triclinic C3H6N8 [P-1] / r2SCAN+D3(BJ) / computed minimum direct energy gap: 4.347 eV
monoclinic ordered Mg0.125Zn0.875O [Cm], -0.8% (100) biaxial strain / PBEsol / hole effective mass (harmonic mean over directions): 0.606 m₀ / energy relative to the unstrained structure: 0.867 meV per atom / average in-plane stress (σ_xx + σ_yy)/2 (tensile > 0): -1.371 GPa
cubic Sc3GeN [Pm-3m], under 12 GPa / HSE12 / computed bandgap: 0.0 eV
hexagonal lanthanum antimonide (LaSb) [P63/mmc] / HSE06 (remark: doubtful: the gap is so narrow that the bands may be crossed or inverted) / computed bandgap: 0.1 eV [measured: LaSb (NaCl type, Fm-3m): band gap = 0 eV (a metal, no gap)]
tetragonal TiCo3Al2 [P4/mmm] / LDA / formation energy per atom: -0.6 eV atom⁻¹
orthorhombic ZrNbZn6 [Cmmm], Cmmm ordering / r2SCAN / formation energy per atom: -0.2 eV atom⁻¹
ilmenite-type ZnGeO3 [R-3], -1.5% biaxial strain in the (11-20) plane / PET-MAD-S 1.6 (machine-learned potential) / mean atomic volume: 10 Å3/atom
orthorhombic scandium niobate (ScNbO4) [Cmmm] / LDA / bulk modulus B_0: 220 GPa
monoclinic K4LiCuAsP [Cm] / r2SCAN / formation energy per atom: -0.5 eV atom⁻¹
orthorhombic TaRh [Pmma] / AM05 / DOS within ~0.2 eV of E_F: 0.928 states/eV per atom / mean Fermi velocity ⟨v_F⟩: 4.210 10⁵ m/s
hexagonal BaGe3O4 [P-62c], +2.4% (10-10) biaxial strain / r2SCAN / computed bandgap: 2.6 eV
monoclinic Hf2MoSnTe6S2 [P2/m] / TM (remark: doubtful: it includes the strain energy of another functional's geometry) / formation energy per atom: -0.6 eV atom⁻¹
trigonal MgZn5Se2Te4 [P3m1], +1.2% (0001) biaxial strain / PET-OMat-S (machine-learned potential) / energy relative to the unstrained structure: 2.239 meV per atom / average in-plane stress (σ_xx + σ_yy)/2 (tensile > 0): 1.036 GPa
MnAl6Pb2 [P-62m] / HSE06 (remark: doubtful) / formation energy per atom: 0.2 eV atom⁻¹
monoclinic RuAu2O2F4 [C2/m] / SevenNet-0 (machine-learned potential) / formation energy per atom: -0.9 eV atom⁻¹
tetragonal V5RhGa2 [P-4m2] / MACE-MPA-0 (machine-learned potential) / mean atomic volume: 14 Å3/atom
orthorhombic PbRuO3 [Pnma], under 2 GPa / HSE06 / DOS within ~0.4 eV of E_F: 0.163 states/eV per atom / spin polarisation near the Fermi level: -98.32 % / maximum site-projected spin moment: 1.229 Bohr magnetons
tetragonal CaMoS4 [I41/a] / PBEsol / mean atomic volume: 23 Å3/atom
tetragonal dimanganese boride (Mn2B) [I4/mcm] / vdW-DF-cx / DOS within ~0.2 eV of E_F: 0.807 states/eV per atom
Ag2CuAsS4 [Aem2] / r2SCAN / density: 4.758 g cm⁻³ / mean nearest-neighbour distance: 2.287 Å / lattice parameter a: 7.849 Å / length of lattice vector b: 8.453 Å / lattice parameter c: 10.15 Å
monoclinic Cu4In3Bi [Cm] / r2SCAN+SOC / DOS within ~0.4 eV of E_F: 0.338 states/eV per atom
CdCrF6 [R-3] / LDA+U / mean atomic volume: 12 Å3/atom [measured: volume = 13.42 Å³/atom (diffraction)]
trigonal TiZr2SSe5 [P3m1], at the lattice parameters of TiPt2SSe5 / r2SCAN+rVV10 / DOS within ~0.2 eV of E_F: 0.147 states/eV per atom
monoclinic AgHSe [Cc] / HSE06 / strong-absorption onset (α = 10 μm⁻¹): 2.898 eV / reflectivity at 589 nm: 23.64 % / refractive index at 589 nm: 2.871 / optical extinction coefficient at a wavelength of 589 nm: 0.235 / refractive index at 193 nm: 2.190 / optical extinction coefficient at a wavelength of 193 nm: 1.268
hexagonal LiAgC2 [P-6m2], +1.5% (0001) biaxial strain / MN15-L / hole effective mass (harmonic mean over directions): 1.345 m₀
kesterite Cu2CdSnSe4 [I-4] / PBEsol / formation energy per atom: -0.3 eV atom⁻¹
orthorhombic RuCo2PtRh2Al6 [Pmm2] / BLYP (remark: doubtful: it includes the strain energy of another functional's geometry) / formation energy per atom: -0.8 eV atom⁻¹
monoclinic Cd3Hg2Se3TeS [Cm] / PET-OMat-S (machine-learned potential) / frequency of the lowest Γ-point optical mode (negative values denote imaginary frequencies): 21.07 cm⁻¹
tetragonal Ti4PtGa [I422], (110) plane strained biaxially by +2.4%, remaining dimensions unchanged / r2SCAN / mean nearest-neighbour distance: 2.691 Å / min. Ti–1NN distance: 2.717 Å / longest center-to-vertex distance in the Ti coordination polyhedron: 2.778 Å
monoclinic Ti2Nb4Ni9 [Cm] / HSE06 (remark: doubtful: it includes the strain energy of another functional's geometry) / formation energy per atom: -0.1 eV atom⁻¹
hexagonal MnNiGa [P63/mmc] / r2SCAN-L (remark: doubtful: it includes the strain energy of another functional's geometry) / formation energy per atom: -0.3 eV atom⁻¹
MoP2 [Cmc21] / RPA@r2SCAN / formation energy per atom: -0.6 eV atom⁻¹